Task: estimate the DFT (PBE) result for α-sodium hydroxide [Cmcm] (uniaxially strained by -1% along [100]).
Answer: electron effective mass m* 0.50 m₀

Task: estimate the r2SCAN meta-GGA result for Ag2CO3 (silver carbonate) [P2_1/m] (uniaxially strained by -0.8% along [010]).
Answer: mean atomic volume 12.5 Å^3/atom
In experiments on unstrained Ag2CO3 (P21/m), the volume is 12.57 Å³/atom (diffraction).

Task: estimate the SCAN result for TaNb2CN2 [C2/m] (at 8 GPa).
Answer: electronic density of states near the Fermi level (within about 0.4 eV) 0.398 states/eV per atom

Q: What does DFT (PBEsol) give for Ca2SrP2O8 [R-3m]?
A: The ρ is 3.906 g/cm3, the mean NN distance is 1.740 angstrom, the a is 5.271 angstrom, the length of lattice vector c is 18.96 angstrom and the average distance from the Ca site to its 10 nearest neighbors is 2.591 angstrom.

Q: What does PET-OMat-S+D3(BJ) (machine-learned potential) give for Sc4CdAs4S [R3m]?
A: The bulk modulus is 59 GPa.

Q: What does DFT-LDA give for CrMnV2O8 [C2/m] (-1% (001) biaxial strain)?
A: The longest Cr bond length in the first coordination shell is 1.943 angstrom and the lattice strain perpendicular to the (001) planes is 0.839 %.

Q: What does PET-OMat-S (machine-learned potential) give for ordered Sn0.1Si0.4Ge0.5 [I-4]?
A: The min. optical phonon freq. at Γ (imag. as negative) is 92.50 cm^-1.

Task: estimate the DFT (PBEsol) result for ordered Hf0.5Ti0.5Si [Cmmm] (under 10 GPa pressure).
Answer: a 3.675 angstrom, b 4.242 angstrom, length of lattice vector c 7.490 angstrom, ρ 8.037 g/cm3, mean NN distance 2.590 angstrom and minimum first-shell distance around Si 2.555 angstrom

Task: estimate the DFT (PBE) result for CoNi2B3 [Cmcm].
Answer: ρ 7.236 g/cm3, mean NN distance 1.941 angstrom, a 2.927 angstrom, b 7.301 angstrom and length of lattice vector c 8.967 angstrom

Q: What does vdW-DF-cx give for PbS [Fm-3m] (on the lattice of PbSe)?
A: The Poisson's ratio νH in the Hill approximation is 0.208, the polycrystalline longitudinal elastic wave velocity vl is 3.304 km s⁻¹, the vt (polycrystal) is 2.007 km s⁻¹ and the Debye temperature (elastic) is 213.8 K.
Experiment gives unstrained PbS (Fm-3m) a Poisson's ratio of 0.28 (300 K, ultrasonic pulse-echo), a transverse speed of sound of 1900 m/s, or 1.9 km/s (300 K, ultrasonic pulse-echo) and a Debye temperature of 228 K. Experiment gives unstrained PbS (cubic, Fm-3m) a longitudinal speed of sound of 4080 m/s (298 K).

Task: estimate the PET-OMat-S (machine-learned potential) result for Ti3Ag5 [P4/mmm].
Answer: min. optical phonon freq. at Γ (imag. as negative) 70.04 cm^-1

Task: estimate the GW (G₀W₀@PBE) result for B4 zinc oxide.
Answer: theoretical bandgap energy 1.87 eV
In the lab, it shows a band gap of 3.35 eV (wurtzite, 300 K, direct).